Zn2Mg3Te5 (I-4m2) | LDA | E_f: -0.64 eV per atom
33R-SiC (R3m), +1.5% biaxial strain in the (0001) plane | PBEsol | static relative permittivity: 10.8; vs experiment: unstrained SiC (phase not stated): static permittivity = 10.2 (300 K)
RbNaTeCl6 (P312) | PBEsol | E_f: -1.25 eV per atom
MgH₄O₂Br₂ (C2/m) | PBEsol | calculated minimum direct energy gap: 4.590 eV
NaHg2AlS4 (I-42m) | PBEsol (remark: without LO-TO splitting) | highest optical phonon frequency at Γ: 437 1/cm
HfZr₂Cu (P4/mmm) | HISS | DOS within ~0.4 eV of E_F: 0.654 states/eV per atom
AuPt2 (C2/m) | PBEsol | DOS within ~0.4 eV of E_F: 1.234 states/eV per atom | largest normal-mode wavenumber at the simulation cell's Brillouin-zone center: 171.7 1/cm
PbSiGe₂ (C2/m), +1% uniaxial strain along [010] | r2SCAN (remark: without LO-TO splitting) | highest optical phonon frequency at Γ: 374 1/cm
Ta2Cu (I4/mmm) | HSE06 | lowest q = 0 optical phonon frequency ν_opt (minus sign if imaginary): 98.43 1/cm
Mg5SeTe4 (I-4m2) | MACE-MPA-0 (machine-learned potential) | bulk modulus K: 39 GPa
SrIr₂Si₂ (I4/mmm) | PBEsol | bulk modulus K: 126 GPa
InAl₂N₃ (P3m1), -1.5% uniaxial strain along [0001] | DD-RSH-CAM | calculated bandgap: 2.83 eV
Föppl-structure lithium peroxide | r2SCAN | volume: 8.0 Å^3/atom; vs experiment: volume = 8.47 Å³/atom (diffraction)
Si₄C₃Ge (P4̄3m) | HSEsol | calculated bandgap: 0.00 eV
CsSnFBr₂ (P2₁/m), at 6 GPa | r2SCAN (remark: doubtful: two programs disagree under PBEsol) | lowest q = 0 optical phonon frequency ν_opt (minus sign if imaginary): 49.96 1/cm
tin diselenide (R3̄m), at 1.5 GPa | vdW-DF-cx | calculated bandgap: 0.00 eV; vs experiment: SnSe2 (P-3m1) at ambient pressure: band gap = 1.2 eV (300 K, optical absorption)